DFT results

crystal	symmetry	system	method	remark	theoretical energy band gap [eV]	observed
Al3PAs2	I-4m2	(100) face, thickness t = 10.0 Å	HSE06@PBE	-	1.5	-
ordered Cd0.25Hg0.75Te	P-43m	-	hybrid DFT (HSE06)	-	0.3	-
SbI3Cl7F	P1	-	PBE+D3(BJ)	-	1.2	-
rhombohedral Bi2Se3	R-3m	sheet, 2 layers	PBE+D3(BJ)	-	0.5	Bi2Se3 (tetradymite-type layered, R-3m): optical gap 0.63 eV (few layers, film, 3 layers, optical absorption)
Sc2GaAl3N6	C2/m	-	DFT (PBE)	-	1.7	-
C3Si3N8	Pm	-	DFT (r2SCAN)	-	2.5	-
ordered InSe0.5S0.5	R3m	-	HSE06@PBE	-	1.0	-
anatase-type ZrO2	I41/amd	-	HSE06@PBE	-	5.9	ZrO2 (phase not stated): band gap 5.8 eV (indirect)
ScAlO3 perovskite	Pnma	-	DFT (PBEsol)	-	4.6	-
Ta3Zr2	R-3m	(0001) face, thickness t = 4.9 Å	DFT (PBEsol)	-	0.0	-
hexagonal Na3Bi	P63/mmc	(10-10) surface, 4.7 Å film	hybrid DFT (HSE06)	-	0.6	Na3Bi (6-layer polytype, P63/mmc): band gap 0.07 eV (film, 3 layers, 4.5 K, scanning tunnelling spectroscopy)
ordered Ge0.5Sn2.5N4	Pm	-	hybrid DFT (HSE06)	-	1.3	-
CdSnMoO6	P312	-	HSE06@PBE	-	3.5	-
WSSe	P-3m1	two-dimensional structure, 5-layer slab	PBE0@PBE	-	1.9	WSSe (P3m1): optical gap 1.84 eV (film, 1 layer, photoluminescence band centre)
GeTiO3	R-3	two-dimensional structure, 2-layer slab	hybrid DFT (HSE06)	-	2.3	-
GaAl2	Immm	(001) surface, 13.0 Å film	DFT (r2SCAN)	-	0.0	-
Janus SnSSe	P3m1	-	GLLB-SC	-	1.5	SnSSe (alloy, P-3m1): band gap 1.59 eV (nanostructure, diffuse reflectance)
InTe (indium monotelluride)	R3m	two-dimensional structure, 2-layer slab	HSE06@PBE	-	1.5	InTe (P63/mmc): band gap 1.8 eV (film, 2 layers, scanning tunnelling spectroscopy)
ordered Hg0.5Zn0.5Se	P3m1	(11-20) face, thickness t = 8.3 Å	HSE03	-	1.9	-
ordered CdTe0.5S0.5	P-4m2	-	PBE0@PBE	-	2.0	-
4H-lead diiodide	-	two-dimensional structure, layer number N = 1	RPBE+D3	-	2.7	PbI2 (P63mc): optical gap 2.58 eV (nanostructure, 3 layers, 3 nm, 4 K, exciton photoluminescence peak wavelength)
Al4P2AsSb	Cm	(010) surface, 10.1 Å film	hybrid DFT (HSE06)	-	1.3	-
In2Ga3ScN6	Pm	-	DFT (LDA)	-	0.3	-
Sb2S3	Pnma	sheet, 3 layers	HSE06@PBE	doubtful: the step to a band edge, which was taken from another method's bands, may not hold here	1.8	bulk Sb2S3 (Pnma): band gap 1.78 eV (298 K, direct)
Te	P3121	(0001) surface, 6.0 Å film	hybrid DFT (HSE06)	-	0.5	bulk Te (P3121): band gap 0.33 eV (0 K)
Si3CGe2	I-4m2	(100) face, thickness t = 3.6 Å	DFT (LDA)	doubtful: the gap is so narrow that the bands may be crossed or inverted	0.1	-
NaBiS2 (sodium bismuth sulfide)	R-3m	-	rSCAN	-	1.8	NaBiS2 (alloy, Fm-3m): band gap 1.4 eV (nanostructure, optical absorption)
Al6CuAuLa2	P4mm	-	DFT (r2SCAN)	-	0.0	-
Co2AgCu4	C2/m	(100) surface, 10.5 Å film	vdW-DF-C09	-	0.0	-
ordered Sn0.0625Ge0.0625Si0.875	Amm2	-	DFT (LDA)	-	0.3	-
In3AlSb2As2	Cmm2	-	rSCAN	-	0.3	-
HfZrTiN3	Imm2	-	DFT (PBEsol)	-	0.0	-